Computed values

NiSi [Pmmn] | OFR2 | cell volume per atom: 11.3 Å3/atom [measured: NiSi (Pnma): volume = 12.09 Å³/atom (diffraction)]
Sn3S5Se [P31m], -0.75% biaxial strain in the (0001) plane | rVV10 | cell volume per atom: 24.0 Å3/atom
Ba2SrCaTe4 [I4/mmm] | DFT (r2SCAN) | cell volume per atom: 40.0 Å3/atom
TiNb2Mn3 [P4/mmm] | DFT (PBEsol) | cell volume per atom: 13.5 Å3/atom
SnSi4Ge2C [Cm], -3% biaxial strain in the (001) plane | DFT (LDA) | cell volume per atom: 18.0 Å3/atom
LaN [F-43m] | PET-MAD-S 1.6 (machine-learned potential) | cell volume per atom: 21.5 Å3/atom [measured: LaN (Fm-3m): volume = 18.30 Å³/atom (diffraction)]
HfSeH2 [Pmn2_1], +1% uniaxial strain along [100] | PET-OMAD-S (machine-learned potential) | cell volume per atom: 11.5 Å3/atom
ferroelectric orthorhombic HfO2 | PET-OMAD-S (machine-learned potential) | cell volume per atom: 10.9 Å3/atom [measured: HfO2 (P21/c): volume = 11.53 Å³/atom (diffraction)]